First-principles data

Q: What does DFT (PBE) give for Sr2PbHf3O9 (P4/mmm)?
A: The unit-cell parameter a is 4.142 Å, the length of lattice vector c is 12.43 Å, the D_calc is 8.266 g/cc, the mean nearest-neighbor separation is 2.238 Å, the distance from hafnium to the closest atom in its first coordination shell is 2.065 Å and the longest Hf–neighbour distance in the first coordination sphere is 2.082 Å.

Task: estimate the PET-OMat-S (machine-learned potential) result for RuMn3N (C2) (remark: not the ground state; doubtful: it relaxed to a cell whose proportions differ from the given one's by over 8%).
Answer: lowest optical phonon frequency at Γ (imaginary shown as negative) -129.1 cm⁻¹

Q: What does SCAN give for CsCl-type HfCo (remark: not the ground state; doubtful)?
A: The net spin moment is 0.49 μ_B/atom.

Task: estimate the hybrid DFT (HSE06) result for Mg2SnGeO6 (R3).
Answer: calculated bandgap 4.66 eV

Q: What does revPBE give for NbRu3O8 (Cmmm) (-4.5% uniaxial strain along [100])?
A: The V/N is 11.0 Å³ per atom.

Task: estimate the DFT (r2SCAN) result for Ti2AlC MAX phase.
Answer: V/N 13.9 Å³ per atom

Q: What does DFT (r2SCAN) give for rock-salt SnS?
A: The calculated bandgap is 0.00 eV.
Measurements on SnS (Pnma) find a band gap of 1.01 eV (powder, diffuse reflectance spectroscopy).

Q: What does DFT (PBE) give for RuV3O8 (Cmmm) ([001] axis strained uniaxially by -1.5%) (remark: doubtful)?
A: The V/N is 10.0 Å³ per atom.

Task: estimate the GFN1-xTB (tight binding) result for SnSi3 (R3m) (+3% uniaxial deformation along [0001], cell otherwise fixed).
Answer: strain energy 9.264 meV per atom and axial stress under uniaxial loading (tensile positive) 3.965 GPa

Task: estimate the DFT (PBEsol) result for W5Mo2N7 (P-6m2).
Answer: V/N 10.1 Å³ per atom

Task: estimate the DFT (PBEsol) result for Sr2ZrTiO6 (P4/mcc) ((001) biaxial strain, ε_∥ = +3%, ε_⊥ = 0) (remark: doubtful).
Answer: harmonic average of the effective mass of holes over crystal directions 1.988 m₀

Task: estimate the DFT (LDA) result for Ga2B2N3As (Pmm2).
Answer: electron effective mass m* 0.53 m₀

Q: What does PW91 give for NiRh4Al5 (P4/m)?
A: The electronic DOS in a window of about ±0.2 eV centered on the Fermi energy is 0.405 states/eV per atom.

Q: What does DFT (PBEsol) give for In2Ga2AlN5 (I-4m2) (remark: doubtful: it includes the strain energy of another functional's geometry)?
A: The relative energy vs. Imm2 ordering is 2.705 meV per atom.

Q: What does optB88-vdW give for Fe2GaAs (P21) (+2% biaxial strain in the (001) plane)?
A: The electronic DOS in a window of about ±0.2 eV centered on the Fermi energy is 1.076 states/eV per atom.

Task: estimate the PBE+D3(BJ) result for ScAgBr4 (P2/m).
Answer: distance from scandium to the closest atom in its first coordination shell 2.633 Å and longest Sc–neighbour distance in the first coordination sphere 2.692 Å

Task: estimate the GLLB-SC result for tetragonal perovskite BaTiO3.
Answer: calculated lowest direct band-gap energy E_dir 4.067 eV
Experimentally, it has a smallest direct gap of 3.13 eV (tetragonal, single crystal, 298 K, from k^2 extrapolation, optical absorption edge).

Task: estimate the HSE06@PBE result for WMo3S8 (Pmm2).
Answer: calculated lowest direct band-gap energy E_dir 2.004 eV

Task: estimate the PW91 result for Bi2FeAlO6 (R3) ([0001] axis strained uniaxially by +2%).
Answer: net spin moment 0.50 μ_B/atom

Q: What does DFT (r2SCAN) give for CuZn2ScSe4 (I-42m)?
A: The calculated lowest direct band-gap energy E_dir is 1.730 eV.

Q: What does DFT (PBE) give for HfZrO4 (Pc) ([100] axis strained uniaxially by -1%)?
A: The strain energy is 0.838 meV per atom and the axial stress under uniaxial loading (tensile positive) is -2.208 GPa.

Q: What does rev-vdW-DF2 give for CoNiAsI (P3m1)?
A: The D_calc is 6.516 g/cc, the mean nearest-neighbor separation is 2.333 Å, the unit-cell parameter a is 3.788 Å, the length of lattice vector c is 6.551 Å and the avg. NN distance at the As site (4 neighbors) is 2.309 Å.

Task: estimate the DFT (PBEsol) result for In2PAs (R3m) (+1.5% biaxial strain in the (0001) plane).
Answer: strain energy 4.537 meV per atom and average in-plane stress (tensile positive) 1.786 GPa

Q: What does r2SCAN+rVV10 give for Sn2Si5Ge7 (Imm2) (Imm2 ordering, 43% unlike pairs)?
A: The V/N is 23.0 Å³ per atom.

Task: estimate the DFT (LDA) result for CaF2-type NiSi2 ((001) biaxial strain, ε_∥ = +2.4%, ε_⊥ = 0) (remark: without LO-TO splitting).
Answer: maximum zone-center phonon frequency (no LO-TO splitting) 320 cm⁻¹

Q: What does GW (G0W0 from PBEsol) give for Ga2AlSb3 (I-4m2)?
A: The calculated lowest direct band-gap energy E_dir is 1.035 eV.

Task: estimate the DFT (PBEsol) result for YRu3Si2 (P6/mmm) ((10-10)-plane biaxial strain: -3%).
Answer: length of lattice vector c 3.514 Å, D_calc 8.133 g/cc, mean nearest-neighbor separation 2.487 Å, distance from silicon to the closest atom in its first coordination shell 2.360 Å, longest Si–neighbour distance in the first coordination sphere 2.380 Å and (10-10) out-of-plane strain 3.182 %

Task: estimate the EAM (force field) result for Ti3W9Al4 (C2) ((001)-plane biaxial strain: +1.6%).
Answer: V/N 17.4 Å³ per atom

Q: What does PET-OMat-S (machine-learned potential) give for stannite Cu2ZnGeTe4?
A: The V/N is 28.0 Å³ per atom.

Task: estimate the DFT (PBEsol) result for a 2D slab of Sb2SeTe2 (uniaxially strained by +0.75% along a shortest lattice vector) (remark: doubtful).
Answer: harmonic average of the effective mass of holes over crystal directions 0.608 m₀

Q: What does DFT (r2SCAN) give for Ga4Cl7 (R-3m) (at 4 GPa)?
A: The V/N is 22.9 Å³ per atom.

Q: What does vdW-DF-C09 give for HfNbTiN3 (Imm2)?
A: The formation energy is -2.01 eV atom⁻¹.